HSE06 hybrid DFT predicts that Au<sub>3</sub>InSn<sub>3</sub> (space group R-3, No. 148) has a volume per atom of 25 A^3/atom.
DFT (PBEsol) gives famatinite Cu3SbS4 (space group I-42m) (-1.6% uniaxial strain along [110]) a volume per atom of 19 A^3/atom. As measured, unstrained Cu3SbS4 (I-42m) has a volume of 19.49 Å³/atom (diffraction).
DFT-LDA gives Pb<sub>3</sub>Hg<sub>5</sub>S<sub>7</sub>Se (space group P3m1, No. 156) a volume per atom of 28 A^3/atom.
SevenNet-l3i5 (machine-learned potential) gives Cd2AuZn3 (space group R-3m) (+2% biaxial strain in the (0001) plane) a volume per atom of 18 A^3/atom.
DFT (PBEsol) predicts that La<sub>2</sub>Ga<sub>2</sub>In<sub>2</sub>O (space group I4/mmm, No. 139) has a volume per atom of 24 A^3/atom.
DFT (PBEsol) gives VSe (space group P6<sub>3</sub>/mmc, No. 194) (+2.4% biaxial strain in the (10-10) plane) (remark: not the ground state) a volume per atom of 17 A^3/atom. When unstrained VSe (P63/mmc) is measured, the volume is 16.59 Å³/atom (diffraction).
PET-MAD-S 1.6 (machine-learned potential) predicts that In<sub>5</sub>AsAlP<sub>7</sub> (space group R3m, No. 160) has a volume per atom of 24 A^3/atom.
MACE-MPA-0 (machine-learned potential) gives CaMn<sub>2</sub>P<sub>2</sub> (space group I4/mmm, No. 139) (-0.5% biaxial strain in the (001) plane) a volume per atom of 15 A^3/atom.
PET-MAD-S 1.6 (machine-learned potential) predicts that InSe (space group I4/mmm, No. 139) (-1% biaxial strain in the (110) plane) has a volume per atom of 25 A^3/atom.
DFT (PBEsol) predicts that InSnO<sub>3</sub> (space group P-31m, No. 162) (-2.4% biaxial strain in the (0001) plane) has a volume per atom of 17 A^3/atom.
DFT (PBEsol) predicts that TiAu<sub>6</sub>Sn (space group C2/m, No. 12) (+2.25% biaxial strain in the (001) plane) has a volume per atom of 18 A^3/atom.
DFT (PBEsol) gives Pd<sub>5</sub>PbP (space group P4/mmm, No. 123) a volume per atom of 16 A^3/atom.
r2SCAN meta-GGA predicts that Cd<sub>4</sub>Te<sub>3</sub>S (space group Amm2, No. 38) (remark: doubtful: two programs disagree under PBEsol) has a volume per atom of 34 A^3/atom.
r2SCAN meta-GGA gives TiNiGe (space group P-62m, No. 189) (+1.6% biaxial strain in the (10-10) plane) a volume per atom of 14 A^3/atom.
DFT (PBEsol) gives Fe<sub>6</sub>CoSi (space group P4/mmm, No. 123) (+1% biaxial strain in the (110) plane) a volume per atom of 11 A^3/atom.
r2SCAN meta-GGA gives La3Ag2NiGa2Sn (space group Amm2) a volume per atom of 23 A^3/atom.